DFT results

compound, symmetry, case, functional, remark, result, measured
rhombohedral Y2C, "R-3m, rhombohedral", "ε_[0001] = -1.5%, uniaxial", DFT (PBEsol), -, "density of states within about 0.2 eV of the Fermi level 0.949 states/eV per atom; mean Fermi velocity 2.210 10⁵ m/s; Drude plasma energy (mean over directions) 2.581 eV; Drude plasma energy (in the basal plane) 2.889 eV; Drude plasma energy (along c) 1.813 eV; resistivity times mean free path, ρλ (mean over directions) 17.38 10⁻¹⁶ Ω m²", -
Li, Im-3m, -, DFT (PBEsol), -, density of states within about 0.2 eV of the Fermi level 0.482 states/eV per atom; mean Fermi velocity 8.330 10⁵ m/s; shear modulus (Hill average) 4.18 GPa; Young's modulus (Hill average) 11.36 GPa; elastic constant C11 14.50 GPa; elastic constant C12 13.05 GPa, "shear modulus 4.4 GPa (Voigt-Reuss-Hill average of measured elastic constants), Young's modulus 11.5 GPa (bcc), C11 13.42 GPa (bcc, single crystal, 298 K), C12 11.3 GPa (single crystal)"
cubic VFe2Ga, "Fm-3m, cubic", -, DFT (PBEsol), "doubtful: the average over energy may be far from the value at the Fermi level itself, and can even change the other way", density of states within about 0.2 eV of the Fermi level 0.152 states/eV per atom, -
diamond cubic Sn, -, -, DFT (PBEsol), -, density of states within about 0.2 eV of the Fermi level 0.070 states/eV per atom; shear modulus (Hill average) 21.72 GPa; Young's modulus (Hill average) 55.55 GPa; elastic constant C11 62.15 GPa; elastic constant C12 31.72 GPa; elastic constant C44 27.57 GPa, "C11 69 GPa (cubic, single crystal), C12 29.3 GPa (inelastic neutron scattering), C44 36.2 GPa (gray tin); Sn (I41/amd): shear modulus 18.4 GPa (cast); Sn (β (tetragonal), I41/amd): Young's modulus 44 GPa"
cubic HfAu2In, "Fm-3m, cubic", -, DFT-LDA, -, density of states within about 0.2 eV of the Fermi level 0.305 states/eV per atom; mean Fermi velocity 8.036 10⁵ m/s, -
cubic ZrIr2Zn, "Fm-3m, cubic", -, DFT (PBEsol), -, density of states within about 0.2 eV of the Fermi level 0.120 states/eV per atom; shear modulus (Hill average) 83.73 GPa; Young's modulus (Hill average) 223.6 GPa; elastic constant C11 293.5 GPa; elastic constant C12 192.2 GPa; elastic constant C44 117.3 GPa, -
rock-salt InSe, Fm-3m, -, DFT (PBEsol), -, density of states within about 0.2 eV of the Fermi level 0.480 states/eV per atom; mean Fermi velocity 8.803 10⁵ m/s; shear modulus (Hill average) 15.13 GPa; Young's modulus (Hill average) 41.85 GPa; elastic constant C11 84.57 GPa; elastic constant C12 47.09 GPa, -
hexagonal RuMo3N4, "P-6m2, hexagonal", -, DFT (r2SCAN), -, density of states within about 0.2 eV of the Fermi level 0.517 states/eV per atom, -
hexagonal HgInO2, "P6_3/mmc, hexagonal", -, DFT (r2SCAN), -, density of states within about 0.2 eV of the Fermi level 0.345 states/eV per atom, -
tetragonal TiTaCN, "P4/mmm, tetragonal", cell parameters taken from TiHfCN, PW91, -, density of states within about 0.2 eV of the Fermi level 0.370 states/eV per atom; mean Fermi velocity 7.497 10⁵ m/s, -
B2 RuAl, Pm-3m, -, DFT (r2SCAN), -, "density of states within about 0.2 eV of the Fermi level 0.747 states/eV per atom; mean Fermi velocity 5.859 10⁵ m/s; Drude plasma energy (mean over directions) 8.004 eV; resistivity times mean free path, ρλ (mean over directions) 5.610 10⁻¹⁶ Ω m²", -
rocksalt ZrC, -, P = 6 GPa, DFT (r2SCAN), -, "density of states within about 0.2 eV of the Fermi level 0.133 states/eV per atom; Drude plasma energy (mean over directions) 3.217 eV; resistivity times mean free path, ρλ (mean over directions) 33.11 10⁻¹⁶ Ω m²", -
fluorite-type AuAl2, -, P = 7.5 GPa, RPBE, -, "density of states within about 0.2 eV of the Fermi level 0.295 states/eV per atom; mean Fermi velocity 10.93 10⁵ m/s; Drude plasma energy (mean over directions) 7.734 eV; resistivity times mean free path, ρλ (mean over directions) 9.819 10⁻¹⁶ Ω m²", -
CSi5, I-4m2, -, SCAN, doubtful, density of states within about 0.2 eV of the Fermi level 0.030 states/eV per atom, -
rocksalt NbC, "Fm-3m, cubic", "+1.5% strain along [001], no Poisson relaxation", DFT-LDA, -, "density of states within about 0.2 eV of the Fermi level 0.363 states/eV per atom; mean Fermi velocity 8.124 10⁵ m/s; Drude plasma energy (mean over directions) 7.549 eV; Drude plasma energy (in the basal plane) 7.581 eV; Drude plasma energy (along c) 7.483 eV; resistivity times mean free path, ρλ (mean over directions) 7.083 10⁻¹⁶ Ω m²", -
body-centered cubic Ba, -, P = 4.5 GPa, DFT (PBEsol), -, density of states within about 0.2 eV of the Fermi level 1.220 states/eV per atom; mean Fermi velocity 4.412 10⁵ m/s, -
tetragonal CdIrSi3, "I4mm, tetragonal", -, DFT (PBE), -, density of states within about 0.2 eV of the Fermi level 0.384 states/eV per atom, -
CsCl-type MgPd, -, "biaxial ε∥ = -1%, (001) plane", DFT-LDA, -, density of states within about 0.2 eV of the Fermi level 0.405 states/eV per atom, -
FeB-type ZrSi, -, -, DFT-LDA, -, density of states within about 0.2 eV of the Fermi level 0.267 states/eV per atom, -
L10 TiGa, -, -, DFT-LDA, -, "density of states within about 0.2 eV of the Fermi level 0.684 states/eV per atom; mean Fermi velocity 4.249 10⁵ m/s; Drude plasma energy (mean over directions) 5.024 eV; Drude plasma energy (in the basal plane) 5.331 eV; Drude plasma energy (along c) 4.345 eV; resistivity times mean free path, ρλ (mean over directions) 9.269 10⁻¹⁶ Ω m²", -
body-centered cubic V, -, "biaxial ε∥ = +1.5%, (110) plane", optB88-vdW, -, "density of states within about 0.2 eV of the Fermi level 1.812 states/eV per atom; mean Fermi velocity 3.891 10⁵ m/s; energy relative to the unstrained cell 2.017 meV/atom; mean in-plane stress, positive in tension 1.217 GPa", -
body-centered cubic Na, -, P = 8 GPa, DFT (PBEsol), -, "density of states within about 0.2 eV of the Fermi level 0.358 states/eV per atom; mean Fermi velocity 11.75 10⁵ m/s; Drude plasma energy (mean over directions) 7.361 eV; resistivity times mean free path, ρλ (mean over directions) 10.38 10⁻¹⁶ Ω m²", Na (Im-3m) at ambient pressure: plasma energy 5.7 eV (Drude fit to optical data)
cubic TiWIrAl, "F-43m, cubic", -, LDA+SOC, -, density of states within about 0.2 eV of the Fermi level 1.007 states/eV per atom; mean Fermi velocity 3.154 10⁵ m/s, -
fcc Ca, Fm-3m, "+2% biaxial strain in the (111) plane, other dimensions held", DFT (PBEsol), -, "density of states within about 0.2 eV of the Fermi level 1.312 states/eV per atom; mean Fermi velocity 3.825 10⁵ m/s; Drude plasma energy (mean over directions) 4.140 eV; Drude plasma energy (along c) 4.041 eV; resistivity times mean free path, ρλ (mean over directions) 12.62 10⁻¹⁶ Ω m²; resistivity times mean free path, ρλ (in the basal plane) 12.62 10⁻¹⁶ Ω m²", -